DFT results

formula, symmetry, system, expt., method, remark, result
Ga2Al3As5, R3m, -, -, LDA, -, bulk elastic modulus 75 GPa
PtNiGe, I-4m2, -, -, PBE, -, volume 15 Å3/atom
ZrGeSi4N8, Pm, -, -, HSEsol, -, calculated bandgap energy 3.8 eV
AuNi4In3, P-6m2, at 5 GPa, -, r2SCAN, -, magnetization M 0.3 μ_B/atom
antiperovskite Sc3InN, Pm-3m, -, -, LDA, -, density of electronic states g(E) within roughly 0.2 eV on either side of the Fermi level 0.438 states/eV per atom
Ag2YAuCl6, Fm-3m, on the lattice of K2YAuCl6, -, PBE, doubtful, density of electronic states g(E) within roughly 0.2 eV on either side of the Fermi level 0.132 states/eV per atom
SnC, P63mc, -, -, r2SCAN, -, effective mass of electrons 0.09 m0
Pb2ZrSnO6, P4/mmm, on the lattice of Ba2ZrSnO6, -, PBE, without LO-TO splitting, highest-frequency Γ mode without LO–TO splitting 649 cm^-1
WC-type niobium nitride, -, +1% biaxial strain in the (0001) plane, "unstrained NbN (phase not stated): band gap 0 eV (a metal, no gap)", LDA, -, calculated bandgap energy 0.0 eV
NiFe, R-3m, "+2% uniaxial strain along [11-20], other dimensions held", "unstrained Fe0.5Ni0.5 (alloy, Fm-3m): saturation moment per atom 1.56 μB (single crystal, 300 K, disordered, volume magnetization)", PBE, -, magnetization M 1.6 μ_B/atom
RbO3Br, R3m, on the lattice of CsO3Br, -, GW (G0W0 from PBE), -, calculated minimum direct energy gap 6.744 eV
Ag2S (silver sulfide), Cmcm, -1.5% biaxial strain in the (001) plane, unstrained Ag2S (P21/c): volume 18.93 Å³/atom (diffraction), r2SCAN, -, volume 20 Å3/atom
SrC2N2Te2, C2/c, -, -, HSE06@PBE, -, calculated bandgap energy 3.2 eV
RbHgMnF6, Imma, -, -, r2SCAN, -, magnetization M 0.0 μ_B/atom
Zn2SSe, P3m1, -, -, MACE-MPA-0 (machine-learned potential), -, single-crystal elastic constant C44 25.39 GPa
SrPbAsI, Pmm2, -, -, revPBE, doubtful: it includes the strain energy of another functional's geometry, enthalpy of formation -0.7 eV per atom
kesterite-type CZTS, -, -, -, PBE+D3(BJ), -, calculated minimum direct energy gap 0.209 eV
PbSn4S5, I4/mmm, +1% uniaxial strain along [110], -, MACE-MPA-0 (machine-learned potential), -, volume 26 Å3/atom
W2MoN3, Amm2, +1% biaxial strain in the (001) plane, -, r2SCAN, -, volume 10 Å3/atom
LiBiHf2O6, P4/mmm, on the lattice of LiBiTi2O6, -, PBE, doubtful, calculated minimum direct energy gap 2.658 eV
Hf2RuVO8, Cmm2, -, -, PBE, -, magnetization M 0.1 μ_B/atom
Sn2AsPCl2, -, nanosheet, -, PBEsol+D3(BJ), doubtful, valence band maximum below the vacuum level 5.8 eV
LaYPt4Ga4, P4mm, at 4 GPa, -, PBEsol, -, volume change -2.678 %
RuNi3Si4, Pm, -, -, GFN1-xTB (tight binding), -, Hill shear modulus 42.25 GPa; E_Hill 111.9 GPa; VRH Poisson's ratio 0.324; aggregate compressional wave velocity VP 5.327 km s⁻¹; shear sound speed (polycrystalline) 2.719 km s⁻¹; Debye temperature from elastic constants 375.0 K
SnMoSe4, P2_1/m, +3% shear strain between [010] and [100], -, LDA, -, density of electronic states g(E) within roughly 0.4 eV on either side of the Fermi level 0.352 states/eV per atom; energy relative to the unstrained structure 2.748 meV per atom; shear stress σs 1.282 GPa
Ga4TeSe3, P3m1, "+2.4% biaxial strain in the (0001) plane, other dimensions held", -, r2SCAN+rVV10, -, calculated bandgap energy 0.4 eV
Co2PtNiSi4, Pm, "-3% biaxial strain in the (001) plane, other dimensions held", -, PBEsol, -, density of electronic states g(E) within roughly 0.2 eV on either side of the Fermi level 0.238 states/eV per atom; energy relative to the unstrained structure 37.00 meV per atom; mean in-plane stress (negative in compression) -16.99 GPa
CoFe2Pt4Ni5, Pmm2, -, -, LDA, -, ρ 14.44 g/cc; avg. NN distance rNN 2.530 angstrom; unit cell dimension a 3.619 angstrom; b-axis lattice constant 3.621 angstrom; c-axis length 10.92 angstrom; ⟨d⟩ from the Co site to its 12 NNs 2.537 angstrom
MnPd, Pm-3m, -, "MnPd (P4/mmm): ordered moment 4.4 μB (for Mn, neutron diffraction)", PBEsol, not the ground state, density of electronic states g(E) within roughly 0.2 eV on either side of the Fermi level 0.594 states/eV per atom; average vF 5.680 10⁵ m/s; maximum local spin moment 3.720 μ_B
SnSSe, Cm, Cm order with 42% unlike pairs, -, SevenNet-l3i5+D3(BJ) (machine-learned potential), -, enthalpy of formation -0.4 eV per atom
PbO-type iron selenide, -, -, -, r2SCAN+rVV10, not the ground state; doubtful; without LO-TO splitting, highest-frequency Γ mode without LO–TO splitting 341 cm^-1
MnSn2 (manganese distannide), I4/mcm, +1% uniaxial strain along [100], "unstrained MnSn2 (CuAl2 type, I4/mcm): a = 6.66, c = 5.44 Å (X-ray diffraction)", PBE, -, c-axis length 5.392 angstrom; ρ 8.146 g/cc; avg. NN distance rNN 2.779 angstrom; shortest Sn–neighbor distance in the first coordination shell 2.821 angstrom; largest Sn–ligand distance in the first coordination shell 3.529 angstrom; average strain perpendicular to the loading direction -0.128 %